Simulation summary

We ran r2SCAN+rVV10 on the (11-20) surface of AlGa2InSb4 (R3m, rhombohedral) (film 8.8 angstroms in thickness) and found that its electron affinity is 3.93 eV.
We ran r2SCAN meta-GGA on a (110) film of LaNaO2 (~8 Å thick) and found that its electron affinity is 1.29 eV.
When the (11-20) surface of AlGaNAs (P3m1, trigonal) (film 7.2 angstroms in thickness) is calculated with r2SCAN meta-GGA, the electron affinity is 4.36 eV.
We ran DFT (PBE) on the (11-20) surface of CuPt-ordered InGaSb2 (R3m) (6.8 Å film) and found that its electron affinity is 4.44 eV.
When a (110) film of InP (~12 Å thick) is calculated with DFT (PBE), the electron affinity is 3.97 eV.
We ran PBE+D4 on the (11-20) surface of 2H-CuInO2 (P63/mmc) (8.3 Å film) and found that its electron affinity is 4.30 eV.
We ran DFT (PBEsol) on the (11-20) surface of TlSbPBr (R3m, rhombohedral) (film 4.0 angstroms in thickness) and found that its electron affinity is 3.59 eV.
We ran DFT (PBEsol) on the (001) surface of OI-HfO2 (film 15.1 angstroms in thickness) and found that its electron affinity is 3.86 eV. Measurements on HfO2 (phase not stated) find an electron affinity of 2.7 eV.
We ran HSE06@PBE on the (100) surface of β-GaInO3 (film 19.4 angstroms in thickness) and found that its electron affinity is 4.88 eV.
We ran DFT (PBE) on the (110) surface of zincblende GaP (F-43m, cubic) (film 3.8 angstroms in thickness) and found that its electron affinity is 3.71 eV. Experiment gives it an electron affinity of 3.74 eV ((110) face, photoemission ionisation energy less the band gap).
When the (010) surface of NbAlO4 (Pbcn, orthorhombic) (film 16.9 angstroms in thickness) is calculated with r2SCAN+D3(BJ), the electron affinity is 3.98 eV.
We ran DFT (PBE) on the (100) surface of ZrO2 (P42/nmc) (3.6 Å film) and found that its electron affinity is 2.65 eV. Experimentally, ZrO2 (phase not stated) has an electron affinity of 2.5 eV.